DFT results

Within SevenNet-0 (machine-learned potential), BaSiAs₂O₈ [C2/m, #12] is found to have a shear modulus (Hill average) of 41.04 GPa, a Young's modulus (Hill average) of 101.9 GPa, a Poisson's ratio (Hill average) of 0.241, a longitudinal speed of sound in a polycrystal of 5.245 km/s, a transverse speed of sound in a polycrystal of 3.063 km/s and an elastic Debye temperature of 419.4 K. Within PET-OMat-S (machine-learned potential), Pt₁₃Pd₂ [P1̄, #2] is found to have a shear modulus (Hill average) of 40.64 GPa, a Young's modulus (Hill average) of 115.3 GPa, a Poisson's ratio (Hill average) of 0.419, a longitudinal speed of sound in a polycrystal of 3.857 km/s, a transverse speed of sound in a polycrystal of 1.442 km/s and an elastic Debye temperature of 195.1 K. zinc-blende GaN was studied in SevenNet-0 (machine-learned potential), where its shear modulus (Hill average) equals 85.05 GPa, its Young's modulus (Hill average) equals 221.0 GPa, its elastic constant C11 equals 248.1 GPa, its elastic constant C12 equals 151.1 GPa, its elastic constant C44 equals 123.8 GPa and its Poisson's ratio (Hill average) equals 0.299. In experiments on it, the C11 is 285 GPa (4.7 K, picosecond acoustics). In experiments on GaN (F-43m), the Young's modulus is 293 GPa (film, Berkovich nanoindentation), the C12 is 149 GPa (film, 515 nm, 295 K, surface Brillouin scattering) and the C44 is 157.7 GPa (film, 515 nm, 295 K, surface Brillouin scattering). In experiments on GaN (P63mc), the shear modulus is 123 GPa (isotropic average of measured elastic constants) and the Poisson's ratio is 0.23 (biaxial strain, survey of literature data, x-ray lattice strain). Within PET-OMat-S (machine-learned potential), Co₃Ag₂ [I4/mmm, #139] is found to have a shear modulus (Hill average) of 34.96 GPa, a Young's modulus (Hill average) of 95.54 GPa, an elastic constant C11 of 167.3 GPa, an elastic constant C12 of 67.86 GPa, an elastic constant C13 of 119.0 GPa and an elastic constant C33 of 143.7 GPa. Within PET-OMAD-S (machine-learned potential), ordered Ga₀.₂In₀.₈As₀.₂Sb₀.₈ [R3m, #160] is found to have a shear modulus (Hill average) of 19.79 GPa, a Young's modulus (Hill average) of 51.56 GPa, an elastic constant C11 of 71.36 GPa, an elastic constant C12 of 28.19 GPa, an elastic constant C13 of 28.39 GPa and an elastic constant C33 of 79.34 GPa. Within PET-MAD-S 1.6 (machine-learned potential), Ir₇Ta [Fm3̄m, #225] is found to have a shear modulus (Hill average) of 203.8 GPa, a Young's modulus (Hill average) of 492.6 GPa, an elastic constant C11 of 494.5 GPa, an elastic constant C12 of 174.8 GPa, an elastic constant C44 of 239.9 GPa and a Poisson's ratio (Hill average) of 0.208. RuSb₄ [C222₁, #20] was studied in SevenNet-l3i5 (machine-learned potential), where its shear modulus (Hill average) equals 19.10 GPa, its Young's modulus (Hill average) equals 53.07 GPa, its Poisson's ratio (Hill average) equals 0.389, its longitudinal speed of sound in a polycrystal equals 3.730 km/s, its transverse speed of sound in a polycrystal equals 1.589 km/s and its elastic Debye temperature equals 180.9 K. Within SevenNet-l3i5 (machine-learned potential), Co₂NiTi [P4/mmm, #123] (same cell size and shape as TiRhCo₂) is found to have a shear modulus (Hill average) of 45.16 GPa, a Young's modulus (Hill average) of 121.4 GPa, an elastic constant C11 of 168.4 GPa, an elastic constant C12 of 114.4 GPa, an elastic constant C13 of 104.3 GPa and an elastic constant C33 of 184.2 GPa. Ni₆NbGe₆ [P6/mmm, #191] was studied in MACE-MPA-0 (machine-learned potential), where its shear modulus (Hill average) equals 68.85 GPa, its Young's modulus (Hill average) equals 180.0 GPa, its elastic constant C11 equals 236.3 GPa, its elastic constant C12 equals 111.8 GPa, its elastic constant C13 equals 94.05 GPa and its elastic constant C33 equals 339.0 GPa. Cd4TaNbO9 [P3c1] was studied in PET-OMat-S (machine-learned potential), where its shear modulus (Hill average) equals 36.05 GPa, its Young's modulus (Hill average) equals 98.97 GPa, its elastic constant C11 equals 211.5 GPa, its elastic constant C12 equals 124.8 GPa, its elastic constant C13 equals 85.06 GPa and its elastic constant C33 equals 171.1 GPa. Within SevenNet-l3i5 (machine-learned potential), Sn₄Au₂Pd [R3̄m, #166] is found to have a shear modulus (Hill average) of 9.18 GPa, a Young's modulus (Hill average) of 26.44 GPa, an elastic constant C11 of 85.25 GPa, an elastic constant C12 of 62.45 GPa, an elastic constant C13 of 68.80 GPa and an elastic constant C33 of 83.71 GPa. MgGe₂O₅ [P1̄, #2] was studied in MACE-MPA-0 (machine-learned potential), where its shear modulus (Hill average) equals 78.82 GPa, its Young's modulus (Hill average) equals 198.6 GPa, its Poisson's ratio (Hill average) equals 0.260, its longitudinal speed of sound in a polycrystal equals 7.035 km/s, its transverse speed of sound in a polycrystal equals 4.006 km/s and its elastic Debye temperature equals 604.5 K. Within MACE-MPA-0 (machine-learned potential), PbSbAsO₆ [P312, #149] is found to have a shear modulus (Hill average) of 47.21 GPa, a Young's modulus (Hill average) of 122.2 GPa, an elastic constant C11 of 224.5 GPa, an elastic constant C12 of 99.40 GPa, an elastic constant C13 of 48.88 GPa and an elastic constant C33 of 117.2 GPa. Al₂Te₂S₃ [C2/m, #12] was studied in MACE-MPA-0+D3(BJ) (machine-learned potential), where its shear modulus (Hill average) equals 7.04 GPa, its Young's modulus (Hill average) equals 17.97 GPa and its Poisson's ratio (Hill average) equals 0.277. BiAgCa₂S₄ [P2/m, #10] was studied in PET-MAD-S 1.6 (machine-learned potential), where its shear modulus (Hill average) equals 27.69 GPa, its Young's modulus (Hill average) equals 72.32 GPa, its Poisson's ratio (Hill average) equals 0.306, its longitudinal speed of sound in a polycrystal equals 4.574 km/s, its transverse speed of sound in a polycrystal equals 2.418 km/s and its elastic Debye temperature equals 282.9 K. Within PET-OMat-S (machine-learned potential), CrTa₁₁ [Cmmm, #65] is found to have a shear modulus (Hill average) of 35.17 GPa, a Young's modulus (Hill average) of 99.35 GPa, a Poisson's ratio (Hill average) of 0.412, a longitudinal speed of sound in a polycrystal of 3.847 km/s, a transverse speed of sound in a polycrystal of 1.486 km/s and an elastic Debye temperature of 192.3 K. Rb2AgCuTe2 [P-6m2] was studied in SevenNet-0 (machine-learned potential), where its shear modulus (Hill average) equals 11.07 GPa, its Young's modulus (Hill average) equals 28.51 GPa, its elastic constant C11 equals 63.23 GPa, its elastic constant C12 equals 37.18 GPa, its elastic constant C13 equals 5.64 GPa and its elastic constant C33 equals 21.92 GPa. Within PBEsol+D3(BJ), TeAsBr [P3m1, #156] is found to have a shear modulus (Hill average) of 24.46 GPa, a Young's modulus (Hill average) of 61.08 GPa, an elastic constant C11 of 87.55 GPa, an elastic constant C12 of 21.61 GPa and an elastic constant C13 of 24.50 GPa. Within PET-MAD-S 1.6 (machine-learned potential), Al₃AgCd₄ [P4/mmm, #123] is found to have a shear modulus (Hill average) of 18.87 GPa, a Young's modulus (Hill average) of 52.13 GPa, an elastic constant C11 of 102.1 GPa, an elastic constant C12 of 67.54 GPa, an elastic constant C13 of 51.86 GPa and an elastic constant C33 of 114.3 GPa. Au4Ag2Bi3 [C2/m] (on the lattice of Au4Ag2In3) was studied in PET-OMAD-S (machine-learned potential), where its shear modulus (Hill average) equals 10.60 GPa, its Young's modulus (Hill average) equals 31.05 GPa, its Poisson's ratio (Hill average) equals 0.464, its longitudinal speed of sound in a polycrystal equals 3.171 km/s, its transverse speed of sound in a polycrystal equals 0.817 km/s and its elastic Debye temperature equals 104.2 K. Within PET-OMat-S (machine-learned potential), ZnPd₄Co [P4/mmm, #123] is found to have a shear modulus (Hill average) of 57.59 GPa, a Young's modulus (Hill average) of 153.6 GPa, an elastic constant C11 of 236.9 GPa, an elastic constant C12 of 86.40 GPa, an elastic constant C13 of 135.9 GPa and an elastic constant C33 of 192.9 GPa. Within PET-MAD-S 1.6 (machine-learned potential), Ag₃Nb₄ [P6/mmm, #191] is found to have a shear modulus (Hill average) of 28.06 GPa, a Young's modulus (Hill average) of 78.17 GPa, an elastic constant C11 of 228.8 GPa, an elastic constant C12 of 131.5 GPa, an elastic constant C13 of 92.55 GPa and an elastic constant C33 of 113.9 GPa. MoIrSi [P-62m] was studied in MACE-MPA-0 (machine-learned potential), where its shear modulus (Hill average) equals 97.05 GPa, its Young's modulus (Hill average) equals 261.4 GPa, its elastic constant C11 equals 402.5 GPa, its elastic constant C12 equals 219.9 GPa, its elastic constant C13 equals 243.5 GPa and its elastic constant C33 equals 348.2 GPa. BaSiBr₆ [Fm3̄m, #225] was studied in PET-MAD-S 1.6 (machine-learned potential), where its shear modulus (Hill average) equals 6.53 GPa, its Young's modulus (Hill average) equals 17.80 GPa, its elastic constant C11 equals 52.31 GPa, its elastic constant C12 equals 6.50 GPa, its elastic constant C44 equals 1.78 GPa and its Poisson's ratio (Hill average) equals 0.364.